Simulation summary

Within PBEsol, CuCo2CrO4 (C2/m) (+1.6% biaxial strain in the (001) plane) is found to have a V/N of 10 Å^3/atom.

Within r2SCAN, Y2Au2ZnHg2 (P-1) (P-1 order with 25% unlike pairs) is found to have a V/N of 22 Å^3/atom.

Within r2SCAN+rVV10, Cd2AlIn3Se8 (R-3m, no. 166) is found to have a V/N of 25 Å^3/atom.

Within r2SCAN, Bi2O2Se (I4/mmm) is found to have a V/N of 19 Å^3/atom. When it is measured, the volume is 18.49 Å³/atom (diffraction).

Pb5S2SeTe2 (I4mm, no. 107) (at 6 GPa) was studied in PBEsol, where its V/N equals 27 Å^3/atom.

Be2Si2P3As (Pm, no. 6) (P1 order with 50% unlike pairs) was studied in HSE06, where its V/N equals 17 Å^3/atom.

TaNbAs2 (P3m1, no. 156) was studied in PET-MAD-S 1.6 (machine-learned potential), where its V/N equals 19 Å^3/atom.

Within r2SCAN, Cs2GeF2Br2Cl2 (Fmmm) is found to have a V/N of 30 Å^3/atom.